Compound & Space group & Functional & Remark & Volume [Å^3/atom] & measured \\
\hline
CdI2-type magnesium iodide & - & LDA & - & 32.6 & volume 34.18 Å³/atom (150 K, diffraction) \\
triclinic Al$_{5}$InWO$_{12}$ & P1, No. 1 & MACE-MPA-0 (machine-learned potential) & - & 10.0 & - \\
trigonal BaSr$_{2}$Ti$_{3}$O$_{9}$ & P$\bar{3}$m1, No. 164 & SevenNet-0 (machine-learned potential) & - & 12.6 & - \\
orthorhombic Pt$_{2}$GeSi & Pmma, No. 51 & r²SCAN & - & 15.3 & - \\
galena (lead(II) sulfide) & - & MACE-MPA-0 (machine-learned potential) & - & 27.3 & volume 26.06 Å³/atom (250 K, diffraction) \\
bcc gold & - & GGA-PBEsol & - & 17.4 & Au (Fm-3m): volume 16.96 Å³/atom (diffraction) \\
trigonal TaMo$_{2}$SnSe$_{3}$S$_{5}$ & P3m1, No. 156 & PBE+D3(BJ) & - & 19.7 & - \\
orthorhombic YSc$_{2}$AlN$_{4}$ & Pmm2, No. 25 & r2SCAN+rVV10 & - & 11.6 & - \\
trigonal Si$_{3}$SnC$_{2}$ & P321, No. 150 & PBEsol+D3(BJ) & - & 14.2 & - \\
monoclinic SiGeO$_{4}$ & P2$_{1}$, No. 4 & r²SCAN & - & 15.4 & - \\
4H-elemental silver & P6$_{3}$/mmc, No. 194 & EAM (force field) & - & 17.2 & volume 18.04 Å³/atom (diffraction) \\
monoclinic WTaSeTe$_{3}$ & Pm, No. 6 & GGA-PBEsol & - & 24.0 & - \\
trigonal In$_{4}$B$_{4}$N$_{4}$AsP$_{3}$ & P3m1, No. 156 & PET-OMat-S (machine-learned potential) & - & 14.4 & - \\
orthorhombic Na$_{3}$BaSr$_{2}$P$_{3}$ & Amm2, No. 38 & GGA-PBEsol & - & 25.6 & - \\
monoclinic CsAg$_{3}$S$_{2}$ & C2/m, No. 12 & MACE-MPA-0 (machine-learned potential) & - & 25.3 & volume 24.09 Å³/atom (diffraction) \\
orthorhombic Cs$_{2}$SnGeBrCl$_{5}$ & Pmmm, No. 47 & PBE+D3 & - & 33.4 & - \\
orthorhombic Mg$_{2}$Zn$_{2}$SnSiO$_{8}$ & Imm2, No. 44 & GGA-PBEsol & - & 10.5 & - \\
orthorhombic CoCuSi$_{2}$ & Pmc2$_{1}$, No. 26 & SevenNet-0 (machine-learned potential) & doubtful: it relaxed to a cell whose proportions differ from the given one's by over 8% & 12.6 & - \\
NbFeSb & F-43m & r2SCAN+rVV10 & - & 17.2 & - \\
wurtzite cadmium telluride & - & GGA-PBE & - & 36.3 & CdTe (F-43m): volume 34.01 Å³/atom (diffraction) \\
In2AlGaTe4 & P3m1 & vdW-DF-C09 & - & 32.9 & - \\
CoPtNi & Imm2 & PET-OMat-S (machine-learned potential) & - & 12.6 & - \\
cubic Sn$_{5}$Si$_{3}$ & P$\bar{4}$3m, No. 215 & GGA-PBE & - & 30.0 & - \\
monoclinic Ti$_{2}$GaSeS$_{2}$ & C2, No. 5 & GGA-PBEsol & - & 16.2 & - \\